Calculated properties

| Compound | Symmetry | System | Functional | Calculated E_gap [eV] | measured |
|---|---|---|---|---|---|
| (11-20) ordered AlP0.5As0.5 surface | P-6m2, hexagonal | film 7.3 angstroms in thickness | PBEsol | 0.0 | - |
| Ti2AlC (titanium aluminum carbide) | R3m, rhombohedral | (11-20) facet, film 4.5 angstroms in thickness | HISS | 0.0 | bulk Ti2AlC (MAX phase): band gap 0 eV (metallic, no gap) |
| Cu2CdSnS4 | C2 | - | r2SCAN0 | 2.1 | Cu2CdSnS4 (I-42m): band gap 1.38 eV |
| Zr2MoGe2 (zirconium molybdenum germanide) | P4/mbm, tetragonal | (100) facet, film 13.6 angstroms in thickness | rev-vdW-DF2 | 0.0 | - |
| RbK2TiCl6 (rubidium potassium titanium chloride) | R-3, rhombohedral | - | HSE06 | 2.8 | - |
| cubic V4GaS8 | - | - | WC | 0.0 | band gap 0.26 eV (cubic lacunar spinel, single crystal, 300 K, infrared reflectivity) |
| CrAs2 | Cmc21 | (110) surface, 8.8 Å film | HSE06 | 0.0 | - |
| GdTlSe2 (gadolinium thallium selenide) | R-3m, rhombohedral | (11-20) facet, film 6.2 angstroms in thickness | HSE06 | 1.2 | - |
| ZrIrP (zirconium iridium phosphide) | P-62m, hexagonal | (10-10) facet, film 16.6 angstroms in thickness | HSE06 | 0.0 | - |
| LaRh2P2 (lanthanum rhodium phosphide) | I4/mmm, tetragonal | (100) facet, film 6.2 angstroms in thickness | r2SCAN | 0.0 | - |
| TaAs2 | C2/m | (010) surface, 8.4 Å film | HSE06 | 0.0 | - |
| (110) intermetallic RhNiAl2 surface | Fm-3m, cubic | film 8.3 angstroms in thickness | HSE06 | 0.0 | - |
| (001) intermetallic FeZn2 surface | Cmcm, orthorhombic | film 6.3 angstroms in thickness | r2SCAN+rVV10 | 0.0 | - |
| (100) Cd2 Mg1 S1 Se2 surface | Immm, orthorhombic | film 7.8 angstroms in thickness | HSEsol | 1.2 | - |
| VFePt2 | Pmmn | (001) surface, 9.4 Å film | PBEsol+DMFT | 0.0 | - |
| intermetallic TiNbCo2Al10 | I4/mmm, tetragonal | - | PBEsol | 0.0 | - |
| (110) intermetallic MoPt surface | Pmma, orthorhombic | film 8.1 angstroms in thickness | HSE06 | 0.0 | - |
| Mg2CdS2Se | Cmc21 | (100) surface, 6.2 Å film | HSE06 | 3.7 | - |
| intermetallic Ba2PtAuAl4 | - | slab model of the (010) surface, ~8 Å thick, indexed on the ordered crystal's axes, outermost Al replaced by Ga | HSE06 | 0.0 | - |
| GdPtSi | I41md | (110) surface, 11.6 Å film | HSE06 | 0.0 | - |
| intermetallic MgPd6Ga8 | - | slab model of the (10-11) surface, ~12 Å thick, indexed on the ordered crystal's axes, outermost Ga replaced by Sn | HSE06 | 0.0 | - |
| Ti4CN3 | P2/c | - | HSE06 | 0.0 | - |
| (11-20) intermetallic HfCu2 surface | P6/mmm, hexagonal | film 6.3 angstroms in thickness | optB88-vdW | 0.0 | - |
| (101) intermetallic NbSn2 surface | I4/mcm, tetragonal | film 8.6 angstroms in thickness | HSEsol | 0.0 | bulk NbSn2 (Fddd): band gap 0 eV (a metal, no gap) |